Simulation summary

| Compound | Space group | System | experimental value | Functional | Remark | Volume [Å³/atom] |
|---|---|---|---|---|---|---|
| rhombohedral Sr<sub>2</sub>OS | R-3m | - | - | DFT-LDA | - | 20.7 |
| ZrTiAl6 | P4/mmm | - | - | r2SCAN meta-GGA | - | 16.3 |
| Mg2In2I3BrCl2 | Fmmm | - | - | BEEF-vdW | - | 33.5 |
| half-Heusler LuPtBi | - | - | - | DFT-LDA | - | 23.0 |
| 9R-BaRuO<sub>3</sub> | R-3m | - | volume = 13.78 Å³/atom (diffraction) | GGA-PBEsol | - | 13.4 |
| Cd2ZnO3 | Cc | at 10 GPa | - | HSE06 hybrid DFT | - | 11.3 |
| delafossite CuAlO<sub>2</sub> | R-3m | - | volume = 10.04 Å³/atom (diffraction) | r2SCAN meta-GGA | - | 9.9 |
| Si2GeSn | Fmm2 | +1% uniaxial strain along [001] | - | PBE0 | - | 25.4 |
| tetragonal ordered In<sub>0.2</sub>Al<sub>0.8</sub>P<sub>0.6</sub>As<sub>0.4</sub> | I-4m2 | - | - | DFT-LDA | - | 21.8 |
| tetragonal Mn<sub>2</sub>CdGe | I4mm | - | - | r2SCAN+rVV10 | doubtful: the cells may be in different spin or electronic states, so their differences needn't come from the stated change | 14.6 |
| V2WMo | Fm-3m | at 3 GPa | - | DFT-LDA | - | 13.6 |
| orthorhombic Sc<sub>2</sub>RuIr | Cmmm | - | - | r2SCAN+rVV10 | - | 16.2 |
| trigonal Sn<sub>3</sub>STe<sub>5</sub> | P3m1 | - | - | DFT-LDA | - | 27.6 |
| HfTaSi | Ima2 | - | - | GGA-PBEsol | - | 16.9 |
| trigonal Pt<sub>3</sub>Cd<sub>2</sub>Cu | P-3m1 | - | - | HSE06 hybrid DFT | - | 16.0 |
| hexagonal Li<sub>6</sub>AsBi | P-6m2 | - | - | HSE12s | - | 18.2 |